Simulation summary

1. ordered NbAs0.25P0.75 (#5), neutral vacancy on the arsenic sublattice, 32-atom supercell: r2SCAN+D3(BJ) average DOS within approximately ±0.4 eV of the Fermi level 0.352 states/eV per atom
2. Pb3SSeTe (P3m1), (11-20) surface, 8.9 Å film: GGA-PBEsol conduction band minimum below the vacuum level 3.7 eV
3. Pb2SSe (R-3m), neutral H interstitial, under +1.5% of biaxial strain in the (0001) plane ({111} on the underlying cubic axes), 28-atom cell: GGA-PBEsol calculated energy gap between occupied and unoccupied states 0.000 eV
4. Tl2Te5 (#87): GGA-PBEsol elastic stiffness constant C44 5.81 GPa
5. orthorhombic antimony(III) selenide (#62): PET-OMat-S+D3(BJ) (machine-learned potential) heat of formation -0.3 eV per atom; vs measured: formation enthalpy -127 kJ/mol, or -0.263 eV/atom (orthorhombic)
6. (100) ScLaSi surface (#139), 8.7 Å thick film: GGA-PBE work function φ 3.0 eV
7. LaOBiSeS, sheet: GGA-PBE (remark: doubtful: the cell and its end members may not have kept one structure) mixing enthalpy ΔH_mix with respect to LaOBiS2 and LaOBiSe2 in the same 2D structure -18.88 meV atom⁻¹
8. AlIn5N6 (#8), mercury atom occupying an indium lattice site (site 4 of 5), 1 out of 15: SevenNet-0 (machine-learned potential) substitution energy 2.6 eV
9. InOCl (Pmmn), sheet, 2 layers: PBE+D3 calculated lowest direct band-gap energy E_dir 2.734 eV
10. ZrHfSiGeO8 (#3): GGA-PBE calculated band gap 3.3 eV
11. WHfO5 (#6): RPBE (remark: doubtful: the average over energy may be far from the value at the Fermi level itself, and can even change the other way) average DOS within approximately ±0.4 eV of the Fermi level 0.043 states/eV per atom
12. (100) Ga3PAsSb surface (#44), 8.1 Å thick film: GGA-PBE conduction band minimum below the vacuum level 4.0 eV
13. aluminum nitride: LDA calculated lowest direct band-gap energy E_dir 4.393 eV; vs measured: band gap 6.2 eV (wurtzite, 298 K)
14. (11-20) Al2InN3 surface (#156), 9.8 Å thick film: LDA ionization energy 5.5 eV
15. Mg3In2SiO8 (P1), F substituting for O (site 3 of 8), 1 in 16: r²SCAN calculated largest eigenvalue gap in the neighborhood of the Fermi level 2.035 eV, calculated energy gap between occupied and unoccupied states 0.000 eV
16. (100) MoWVSi6 surface (#42), 4.5 Å thick film: GGA-PBE work function φ 4.6 eV
17. TaTiS2Se2 (C2/m), sheet, 1 layer: PBE+D3(BJ) mean distance to the closest neighbouring atom 2.482 Å, distance between the outermost atomic planes 3.286 Å, a-axis lattice constant 3.406 Å, length of lattice vector b 5.922 Å
18. (11-20) ordered Hf0.25Zr0.75 surface (#187), 4.8 Å thick film: GGA-PBE average DOS within approximately ±0.2 eV of the Fermi level 1.522 states/eV per atom
19. ordered Sn1.5Ge1.5N4 (#166), aluminum atom occupying a germanium lattice site (4-fold site), 1 out of 6: r²SCAN (remark: doubtful) net spin magnetic moment per cell 0.000 Bohr magnetons, maximum site-projected spin moment 0.000 Bohr magnetons
20. SC16 gallium(III) arsenide: PET-OMAD-S (machine-learned potential) V/N 21 A^3/atom; vs measured: GaAs (F-43m): volume 22.59 Å³/atom (diffraction)
21. (100) RbO surface (#71), 6.2 Å thick film: GGA-PBE calculated lowest direct band-gap energy E_dir 0.646 eV
22. (10-10) manganese(II) selenide surface (#194), 13.1 Å thick film: GGA-PBE (remark: not the ground state) average DOS within approximately ±0.2 eV of the Fermi level 0.577 states/eV per atom, spin polarisation near the Fermi level 22.33 %, maximum site-projected spin moment 4.284 Bohr magnetons
23. (111) cubic strontium fluoride surface, 6.7 Å thick film: GGA-PBEsol ionization energy 7.7 eV; vs measured: SrF2 (Fm-3m): ionisation energy 10.96 eV (printed as work function, Fermi energy plus half the gap)
24. rhombohedral molybdenum(IV) sulfide: PBE+D3(BJ) calculated lowest direct band-gap energy E_dir 1.752 eV
25. (11-20) LaCsNF surface (#160), 7.7 Å thick film: PBE0@PBE calculated lowest direct band-gap energy E_dir 2.202 eV
26. SnGeSi4O12 (C2): optB88-vdW (remark: doubtful: it includes the strain energy of another functional's geometry) heat of formation -2.5 eV per atom
27. Hf2TaNbSe8, sheet: GGA-PBEsol (remark: doubtful: it includes the strain energy of another functional's geometry) heat of formation -1.0 eV per atom
28. ordered TiCl1.5Br1.5 (#8), nanosheet, 2-layer: optB88-vdW (remark: doubtful) work function φ 5.2 eV
29. germanium diselenide (#122), neutral oxygen interstitial defect, 24-atom supercell: HSE06@PBE calculated largest eigenvalue gap in the neighborhood of the Fermi level 2.379 eV, calculated energy gap between occupied and unoccupied states 2.379 eV; vs measured: undoped GeSe2 (amorphous): optical gap 2.2 eV (optical absorption)
30. HgZnS2 (Cm): GGA-PBE a-axis lattice constant 13.40 Å, length of lattice vector b 4.015 Å, lattice constant c 11.52 Å, lattice parameter β (conventional cell) 115.4 °
31. Ti2ZrPb3O9 (#99), neutral lead-on-titanium antisite (site 1 of 2), 30-atom supercell: GGA-PBE largest host-atom relaxation distance 0.412 Å
32. BiSn2Sb3Te8 (#6), nanosheet, 2-layer: r2SCAN+rVV10 hole conductivity effective mass (directional harmonic mean) 0.234 m0